DFT results

Calculations on RuSi₂ [Cmce] with HSE06 yield a calculated Eg^dir of 1.14 eV and a calculated band-gap energy (incl. SOC) of 1.15 eV.
Calculations on La6WO12 [R-3] (no spin) with r²SCAN yield a calculated Eg^dir of 3.62 eV.
With HSE06, we obtain for ilmenite-type LN [R-3] a calculated Eg^dir of 5.50 eV and a calculated band-gap energy (incl. SOC) of 5.50 eV. Experiment gives LiNbO3 (R3c) a smallest direct gap of 3.8 eV (single crystal, optical absorption) and an optical gap of 3.9 eV (single crystal, 298 K, approximate, absorption edge near 320 nm, undoped, unreduced).
Calculations on germanium diselenide [Fdd2] with HSE06 yield a calculated Eg^dir of 2.53 eV and a calculated band-gap energy (incl. SOC) of 2.43 eV. As measured, GeSe2 (P21/c) has a band gap of 2.5 eV (crystalline). As measured, GeSe2 (amorphous) has an optical gap of 2.2 eV (optical absorption).
With HSE06, we obtain for double perovskite La₂ZnPtO₆ a calculated Eg^dir of 3.35 eV.
Calculations on double perovskite Ba₂ScNbO₆ with HSE06 yield a calculated Eg^dir of 4.24 eV.
With HSE06, we obtain for K₄GeSe₄ [P-42₁c] a calculated Eg^dir of 2.96 eV and a calculated band-gap energy (incl. SOC) of 2.88 eV. As measured, K4GeSe4 (cubic) has a band gap of 2.46 eV.
Calculations on Mg₂Ga₂Ti₂O₉ [P-3c1] (no spin) with HSE06 yield a calculated Eg^dir of 4.76 eV and a density ρ of 4.72 g/cm3.
Calculations on Y₂MnS₄ [Cmc2₁] with HSE06 yield a calculated Eg^dir of 2.18 eV.
With HSE06, we obtain for CaGe₂O₅ [P-1] a calculated Eg^dir of 4.65 eV.
With HSE06, we obtain for Y₄Ti₃GeO₁₄ [R-3m] a calculated Eg^dir of 4.70 eV.
With HSE06, we obtain for Pb2Ti3O8 [C2/m] a calculated Eg^dir of 3.00 eV and a calculated band-gap energy (incl. SOC) of 2.72 eV.
Calculations on Mg2ZnP2 [P3m1] with HSE06 yield a calculated Eg^dir of 2.21 eV.
With HSE06, we obtain for magnesium telluride [F-43m] a calculated Eg^dir of 3.33 eV. Experiment gives it a band gap of 3.6 eV.
Calculations on LaAgO₂ [R-3m] with HSE06 yield a calculated Eg^dir of 4.27 eV.
With HSE06, we obtain for P₂Te₂O₉ [Cc] a calculated Eg^dir of 5.07 eV, a calculated band-gap energy (incl. SOC) of 4.91 eV, a density ρ of 4.40 g/cm3 and an E_compound − E_competing phases of -14 meV/atom. In the lab, it shows a band gap of 4.3 eV.
Calculations on V3MoO6 [C2] with HSE06 yield a calculated Eg^dir of 2.02 eV, a density ρ of 5.51 g/cm3 and an E_compound − E_competing phases of 21 meV/atom.
Calculations on Rb₂SiSeS₂ [C2/m] with HSE06 yield a calculated Eg^dir of 3.69 eV.
Calculations on CuGa₂AsSe₂ [I-4m2] with HSE06 yield a calculated Eg^dir of 0.94 eV.
Calculations on strontium uranate [Pbcm] with HSE06 yield a calculated Eg^dir of 4.04 eV.
Calculations on K₃SeI [Pnma] with HSE06 yield a calculated Eg^dir of 2.66 eV.
With HSE06, we obtain for Cu₂MgSiTeSe₃ [Pmn2₁] a calculated Eg^dir of 1.79 eV, a calculated band-gap energy (incl. SOC) of 1.73 eV, a density ρ of 4.78 g/cm3 and an E_compound − E_competing phases of 28 meV/atom.
Calculations on SnNbO4 [Cm] with HSE06 yield a calculated Eg^dir of 2.32 eV.
Calculations on ZnSnF₄ [P-1] with HSE06 yield a calculated Eg^dir of 4.11 eV and a calculated band-gap energy (incl. SOC) of 4.09 eV.
With r2SCAN+U+rVV10, we obtain for NiGa2O4 [Imma] a calculated Eg^dir of 2.04 eV and a calculated band-gap energy (incl. SOC) of 2.04 eV. When NiGa2O4 (alloy, Fd-3m) is measured, the band gap is 3.8 eV (film, spectroscopic ellipsometry).
Calculations on C₄H₄N₈ [P2₁/c] with HSE06 yield a calculated Eg^dir of 3.29 eV.
With r2SCAN0, we obtain for orthorhombic-I ZrO2 [Pbca] a calculated Eg^dir of 6.73 eV, a density ρ of 6.13 g/cm3 and an E_compound − E_competing phases of 12 meV/atom. Experimentally, ZrO2 (monoclinic, P21/c) has a smallest direct gap of 5.3 eV (electron energy loss spectroscopy). Experimentally, ZrO2 (α, P21/c) has a density of 5.68 g/cm³.
Calculations on La2MgNiO6 [R-3] with HSE06 yield a calculated Eg^dir of 3.04 eV, a density ρ of 6.71 g/cm3 and an E_compound − E_competing phases of 25 meV/atom.
Calculations on SrAcCrO₄ [I4mm] with HSE06 yield a calculated Eg^dir of 4.01 eV and a calculated band-gap energy (incl. SOC) of 3.87 eV.
With HSE06, we obtain for Cu₃Ga₃Te₄Se₂ [C2] a calculated Eg^dir of 1.30 eV and a calculated band-gap energy (incl. SOC) of 1.10 eV.
Calculations on YAsTe [Pnma] with HSE06 yield a calculated Eg^dir of 0.59 eV and a calculated band-gap energy (incl. SOC) of 0.52 eV.
With HSE06+D3, we obtain for DySbTe₃ [R3m] (remark: 4f levels left out) a calculated Eg^dir of 0.93 eV.